InAu₂Sr (space group R-3m, no. 166); PBEsol; calculated bandgap energy 0.00 eV
TaRuIrAl (space group Pmmm); rMS-RPBEl; calculated bandgap energy 0.00 eV
Al₃CuTi₂ (space group R-3m, no. 166), +1.5% equibiaxial strain in (11-20); PBEsol; average DOS within approximately ±0.2 eV of the Fermi level 0.942 states/eV per atom; DOS spin polarization near EF -6.44 %; maximum site-projected spin moment 0.181 μB; strain energy 6.028 meV per atom; mean in-plane stress σ∥ (positive = tensile) 4.237 GPa
Fe2NiGa (space group F-43m); PBEsol; cell volume per atom 11.4 Å3/atom; vs lab value: Fe2NiGa (Fm-3m): volume 12.07 Å³/atom (diffraction)
La₂SeF₂Cl₂ (space group R-3m, no. 166), +1.2% uniaxial deformation along [1-100]; PET-MAD-S 1.6+D3(BJ) (machine-learned potential); cell volume per atom 22.3 Å3/atom
V₂ScYO₈ (space group I-4, no. 82); PBEsol; static dielectric constant 21.3
PtSiGe (space group Pmn21); LDA; cell volume per atom 16.4 Å3/atom
Ga₄NP₂As (space group R3m, no. 160); HSE06; formation energy from the elements -0.28 eV/atom
SrPbCu2P2 (space group P-3m1), on the lattice of SrPbCu2As2; HSE06 (remark: doubtful); calculated min. direct gap 1.015 eV
Pd2In3 (space group P-3m1), +2% uniaxial strain along [11-20]; HSE06; wavenumber of the lowest-lying optical phonon at the Brillouin zone centre (negative if imaginary) 84.50 cm-1
Au₈SF₆ (space group R-3, no. 148); PBEsol; cell volume per atom 15.9 Å3/atom
Y₄Si₃GeO₁₄ (space group Pm, no. 6); PBEsol; formation energy from the elements -3.13 eV/atom